Simulation summary

At the vdW-DF level, MgMnTe2 (Pmn2_1, orthorhombic) (remark: not the ground state) shows a magnetic moment of 1.2 μB per atom.

According to r²SCAN, Mn2Ni3Pt3 (P4mm, tetragonal) has a magnetic moment of 1.3 μB per atom.

At the GGA-PBEsol level, an ultrathin sheet of nickel oxide shows a magnetic moment of 0.5 μB per atom.

According to GGA-PBEsol, Fe3Ni2 (Fmmm) (+0.5% biaxial strain in the (001) plane) has a magnetic moment of 1.7 μB per atom. As measured, unstrained Fe0.6Ni0.4 (alloy, Fm-3m) has a saturation moment per atom of 1.82 μB.

At the PBE+U level, As3O9V (Cc, monoclinic) shows a magnetic moment of 0.0 μB per atom.

According to AM05, CrHfN3Zr (P3m1, trigonal) (remark: not the ground state) has a magnetic moment of 0.3 μB per atom.

According to DFT-LDA, BaFe2I2P2 (Immm, orthorhombic) (FM) has a magnetic moment of 0.3 μB per atom.

At the DFT-LDA level, manganese sulfide (R-3m, rhombohedral) ((0001) plane strained biaxially by -3.6%) shows a magnetic moment of 0.0 μB per atom.

According to revTPSS, TiBiFe2O6 (R3) (+4.5% biaxial strain in the (0001) plane) has a magnetic moment of 0.0 μB per atom.

According to DFT-LDA, CoMnO3 (R-3) (-0.8% biaxial strain in the (0001) plane) (remark: not the ground state) has a magnetic moment of 1.2 μB per atom. As measured, unstrained CoMnO3 (ilmenite, R-3) has a saturation moment per atom of 0.14 μB (approximate, per formula unit).

At the r²SCAN level, CoCsF4Li (P2_1/c, monoclinic) shows a magnetic moment of 0.4 μB per atom.

According to HSE03, FeGeO3 (C2/c) (-1.5% biaxial strain in the (001) plane) has a magnetic moment of 0.8 μB per atom.

According to PBE+U, LiNa3O6V2 (C2/c, monoclinic) has a magnetic moment of 0.2 μB per atom.

At the GGA-PBE level, an ultrathin sheet of ClCoI shows a magnetic moment of 0.9 μB per atom.

According to GGA-PBE, CoFe (P-6m2, hexagonal) (lattice fixed to that of FePd) has a magnetic moment of 2.3 μB per atom. Experiment gives unstrained CoFe (CsCl type (B2), Pm-3m) a saturation moment per atom of 2.35 μB (atomically ordered).

According to revTPSS, CoPd (R-3m, rhombohedral) (remark: not the ground state) has a magnetic moment of 0.0 μB per atom. In experiments on CoPd (alloy, Fm-3m), the saturation moment per atom is 1.165 μB (magnetic induction).

According to GGA-PBEsol, YCrO3 (Pnma) (+2% biaxial strain in the (100) plane) (remark: not the ground state) has a magnetic moment of 0.6 μB per atom.

According to GGA-PBEsol, CrN3Ti2 (Immm, orthorhombic) ((001) plane strained biaxially by -0.8%) has a magnetic moment of 0.3 μB per atom.

According to vdW-DF-cx, FeCo6Pt7 (P4/mmm) (at 10 GPa) has a magnetic moment of 1.2 μB per atom.

At the rev-vdW-DF2 level, Br2FeN2V (P-6m2, hexagonal) shows a magnetic moment of 0.7 μB per atom.

At the revPBE level, MoCrSi2 (P21) (remark: doubtful) shows a magnetic moment of 0.2 μB per atom.

According to LAK, Ba2IrMgO6 (Fm-3m, cubic) has a magnetic moment of 0.3 μB per atom.

According to SCAN, Co2MoW (Cmmm, orthorhombic) (lattice fixed to that of TaMoCo2) has a magnetic moment of 0.3 μB per atom.

At the GGA-PBE level, CrFe8W3 (P3m1, trigonal) (remark: doubtful) shows a magnetic moment of 0.4 μB per atom.

According to TPSS, Mn6InGaC2 (P4/mmm) (-3% biaxial strain in the (001) plane) has a magnetic moment of 1.0 μB per atom.

According to GGA-PBE, Co6InTa (P6_3/mmc, hexagonal) has a magnetic moment of 0.7 μB per atom.

According to GGA-PBEsol, L21 FeRu2Si has a magnetic moment of 0.9 μB per atom.

At the BLYP level, Co2NiPdPt2 (C2/m, monoclinic) shows a magnetic moment of 0.9 μB per atom.

According to GGA-PBE, Co3Fe (P-6m2, hexagonal) has a magnetic moment of 1.8 μB per atom.

According to GGA-PBE, HfNbO8Ti2 (Pmmm, orthorhombic) ((100) plane strained biaxially by -1%) has a magnetic moment of 0.0 μB per atom.

At the revPBE level, FeMnO6Sb2 (R3, rhombohedral) shows a magnetic moment of 0.1 μB per atom.

According to GGA-PBE, Al4C6Cr3 (R-3m, rhombohedral) has a magnetic moment of 0.4 μB per atom.